Simulation summary

Within PBEsol, hexagonal BaSrGa10 (P6/mmm, No. 191) is found to have a volume of 20.9 Å³/atom. hexagonal CdSe was studied in PBE, where its volume equals 29.8 Å³/atom. In experiments on it, the volume is 28.05 Å³/atom (diffraction). Within LDA, zinc-blende AlP (F-43m, No. 216) is found to have a volume of 20.0 Å³/atom. SrZrO3 (Imma) was studied in PET-OMat-S (machine-learned potential), where its volume equals 15.8 Å³/atom. Experimentally, SrZrO3 (Pnma) has a volume of 13.79 Å³/atom (diffraction). Within MACE-MPA-0 (machine-learned potential), YSc2In2N5 (Cm) (-2% biaxial strain in the (001) plane) is found to have a volume of 12.5 Å³/atom. Within MACE-MPA-0 (machine-learned potential), orthorhombic FeCoNi2 (Pmma, No. 51) (+0.8% isotropic strain within the (001) plane) is found to have a volume of 11.3 Å³/atom. h-BN (-1% isotropic strain within the (0001) plane) was studied in LDA, where its volume equals 8.4 Å³/atom. As measured, unstrained BN (P63/mmc) has a volume of 9.04 Å³/atom (diffraction). Within PBE, tetragonal ZrAgZnC2 (I-4m2, No. 119) (under an applied pressure of 1.5 GPa) is found to have a volume of 18.8 Å³/atom. Within PBEsol, orthorhombic SnSiGe2O8 (Imm2, No. 44) is found to have a volume of 9.7 Å³/atom. Within PBE, orthorhombic Na2TaNbO6 (Amm2, No. 38) (+0.8% strain applied along the [010] axis) is found to have a volume of 12.7 Å³/atom. Within MACE-MPA-0 (machine-learned potential), trigonal CoPd (P3m1, No. 156) (+1.5% strain applied along the [1-100] axis) is found to have a volume of 13.5 Å³/atom. Within r2SCAN, vacancy-ordered double perovskite Cs2ZrI6 is found to have a volume of 45.9 Å³/atom. tetragonal Na5NiSO2 (P4/mmm, No. 123) (+2% isotropic strain within the (100) plane) was studied in MACE-MPA-0 (machine-learned potential), where its volume equals 20.4 Å³/atom. Measurements on unstrained Na5NiSO2 (P4/mmm) find a volume of 18.99 Å³/atom (diffraction). Within LAK, tetragonal ScAlN2 (P4/mmm, No. 123) is found to have a volume of 10.2 Å³/atom. CdSnMgO3 (P4mm) (at 2 GPa) was studied in PBE+D3(BJ), where its volume equals 13.7 Å³/atom. rhombohedral LaLuAl2O6 (R32, No. 155) was studied in r2SCAN, where its volume equals 10.4 Å³/atom. Within r2SCAN, rock-salt ScN (Fm-3m) is found to have a volume of 11.5 Å³/atom. Experiment gives it a volume of 11.46 Å³/atom (diffraction). Within MACE-MPA-0 (machine-learned potential), La2RuAlO6 (I4/m) is found to have a volume of 11.9 Å³/atom. Within PW91, rhombohedral perovskite KNbO3 (under an applied pressure of 4 GPa) is found to have a volume of 12.9 Å³/atom. Experimentally, KNbO3 (P4mm) at ambient pressure has a volume of 12.98 Å³/atom (diffraction). hexagonal Co6ZrSiGe5 (P6mm, No. 183) was studied in MACE-MPA-0 (machine-learned potential), where its volume equals 13.1 Å³/atom. trigonal SnSi5 (P3m1, No. 156) was studied in PET-OMAD-S (machine-learned potential), where its volume equals 22.2 Å³/atom. orthorhombic Ag2HfMoF12 (Cmmm, No. 65) was studied in rev-vdW-DF2 (remark: doubtful), where its volume equals 15.8 Å³/atom. cubic RuNiSi (F-43m, No. 216) was studied in PBE, where its volume equals 14.0 Å³/atom. rock-salt NbC (Fm-3m) was studied in PBEsol, where its volume equals 11.0 Å³/atom. As measured, it has a volume of 11.16 Å³/atom (diffraction).